DFT results

Within DFT (r2SCAN), Cs<sub>8</sub>Te<sub>3</sub> (Pm-3m, no. 221) is found to have an average volume per atom of 67.8 A^3/atom.

Within DFT-LDA, Li<sub>2</sub>Ni<sub>7</sub>Si<sub>3</sub> (I4/mmm, no. 139) is found to have an average volume per atom of 10.0 A^3/atom.

Li<sub>2</sub>SrSiS<sub>4</sub> (I-42m, no. 121) was studied in DFT (PBE), where its average volume per atom equals 20.7 A^3/atom.

Within r²SCAN+rVV10, CsAg<sub>2</sub>I<sub>3</sub> (Cmcm, no. 63) is found to have an average volume per atom of 39.0 A^3/atom. As measured, CsAg2I3 (Pnma) has a volume of 39.52 Å³/atom (diffraction).